Simulation summary

With PBE, we obtain for WZrC2 (P-6m2, no. 187) an elastic constant C13 of 147.9 GPa, an elastic constant C33 of 597.9 GPa, an elastic constant C44 of 107.3 GPa, a Drude plasma energy (mean over directions) of 3.376 eV, a Drude plasma energy (in the basal plane) of 2.797 eV and a Drude plasma energy (along c) of 4.307 eV.
With r2SCAN, we obtain for VZn2SeO7 (P2_1, no. 4) a magnetic moment of 0.09 μB per atom.
With PBEsol, we obtain for ordered Hf0.8Zr0.2N (I4/mmm, no. 139) (-2% (001) biaxial strain) (remark: doubtful) an energy relative to the unstrained cell of 21.75 meV/atom.
With RPBE, we obtain for zinc blende WN a theoretical band gap of 0.00 eV.
Calculations on ScYO3 (R32, no. 155) with AM05 yield a volume of 12.9 Å³ per atom.
Calculations on WHfTaC3 (I4mm, no. 107) with r2SCAN yield a theoretical band gap of 0.00 eV.
Calculations on Ca2NaSb3O10 (P4/mmm, no. 123) with PBE yield a formation energy of -1.70 eV per atom.
Calculations on β-Ge3N4 (starting from the P63 structure) with PET-MAD-S 1.6 (machine-learned potential) yield a volume of 12.3 Å³ per atom.
With PBEsol, we obtain for GaCr2AuO4 (C2/m, no. 12) (+2% (001) biaxial strain) (remark: not the ground state) a magnetic moment of 0.67 μB per atom.
Calculations on NiCoSi4 (C2/m, no. 12) (+3% (001) biaxial strain) with GFN1-xTB (tight binding) yield a volume of 14.5 Å³ per atom.
With BLYP, we obtain for a sheet of ScSb3Te6 (remark: doubtful: it includes the strain energy of another functional's geometry) a formation energy of -0.34 eV per atom.
Calculations on Ga5CoLu (P4/mmm, no. 123) (ε_[001] = -2%, uniaxial) with PBE yield a lattice constant a of 4.221 Å, a lattice constant c of 6.617 Å, a density of 8.207 g/cm³, a mean distance to the nearest neighbour of 2.599 Å, a shortest distance from Co to its first shell of neighbours of 2.467 Å and a longest distance from Co to its first shell of neighbours of 2.467 Å. Experimentally, unstrained Ga5CoLu (HoCoGa5-type tetragonal, P4/mmm) has a = 4.184, c = 6.718 Å (single crystal).
With PBEsol+D3(BJ), we obtain for InAg (P4/mmm, no. 123) a density of states within about 0.2 eV of the Fermi level of 0.332 states/eV per atom and a mean Fermi velocity of 12.44 10⁵ m/s.
Calculations on γ'-MoC (P63/mmc) with LDA (VWN) (remark: doubtful) yield a density of states at the Fermi level of 0.347 states/eV per atom.
Calculations on GdScO3 (Pmm2) with PBE yield a magnetic moment of 1.40 μB per atom.
Calculations on diamond cubic Si (Fd-3m) (at 3 GPa) with AM05 yield a theoretical smallest direct gap of 2.511 eV. Experiment gives Si (diamond, Fd-3m) at ambient pressure a smallest direct gap of 3.3 eV (300 K).
Calculations on a nanosheet of ZnGeBr6 with PBEsol yield a mean in-plane Young's modulus of the sheet of 21.86 N/m.
Calculations on Sn5MgO6 (P4mm, no. 99) with HSE03 yield a theoretical smallest direct gap of 1.973 eV.
Calculations on Bi2CuLiS6 (R3, no. 146) (+2.4% (0001) biaxial strain) with PBEsol yield a strain normal to the (0001) plane of -2.895 %.
Calculations on SrKCO3F (P-6m2, no. 187) ((0001) in-plane biaxial strain of +2%, no out-of-plane cell relaxation) with GLLB-SC yield a theoretical smallest direct gap of 8.639 eV. Measurements on unstrained SrKCO3F (P-6m2) find an optical gap of 6.36 eV (single crystal, UV transmission cut-off wavelength).
Calculations on ordered Zr0.5Ti0.5O2 (P-4m2, no. 115) with SevenNet-l3i5 (machine-learned potential) yield a formation energy of -3.05 eV per atom. Measurements on ZrTiO4 (Pbcn) find a formation enthalpy of -2024.1 kJ/mol (298 K).
With PBEsol, we obtain for WC-type MoP (+2.4% (0001) biaxial strain) a volume of 14.6 Å³ per atom. When unstrained MoP (P-6m2) is measured, the volume is 14.35 Å³/atom (diffraction).
Calculations on a nanosheet of ordered AuAl0.5Ga0.5SeTe (at the lattice parameters of In2AlGaSe2Te2) with PBE+D3(BJ) yield a density of states within about 0.2 eV of the Fermi level of 0.479 states/eV per atom.
Calculations on SnPbBr4 (P4/nmm, no. 129) with HSE06 yield a theoretical smallest direct gap of 2.440 eV.
With PBEsol, we obtain for ordered In0.5Ga0.5P0.25As0.75 (Pm, no. 6) a volume of 24.6 Å³ per atom.
Calculations on CuLaO3 (Pm-3m, no. 221) (initial space group: Pm-3m) with LDA (remark: doubtful: it includes the strain energy of another functional's geometry) yield an energy relative to the R-3c structure of 10.65 meV/atom.
With HSE06@PBE, we obtain for ordered W0.5Mo0.5Te2 (P-6m2, no. 187) (pressurized to 3 GPa) a theoretical band gap of 0.91 eV.
With MACE-MPA-0 (machine-learned potential), we obtain for Ru2Ta2CN3 (C2/m, no. 12) (remark: doubtful: it relaxed to a cell whose proportions differ from the given one's by over 8%) a lowest optical phonon at the zone centre (negative if imaginary) of -258.1 cm⁻¹.
With r2SCAN, we obtain for MoV2S6 (P4_2/mnm, no. 136) (pressurized to 10 GPa) a density of states within about 0.4 eV of the Fermi level of 0.624 states/eV per atom.
Calculations on a nanosheet of InS (biaxial in-plane strain ε = -0.5%) with LDA yield an electron effective mass of 0.36 electron masses.
Calculations on SnZrSr2O6 (C2/m, no. 12) with MACE-MPA-0 (machine-learned potential) yield a volume of 14.0 Å³ per atom.
Calculations on ordered FeSe0.5Te0.5 (P4mm, no. 99) (-1.2% (001) biaxial strain) with rev-vdW-DF2 yield a magnetic moment of 0.89 μB per atom.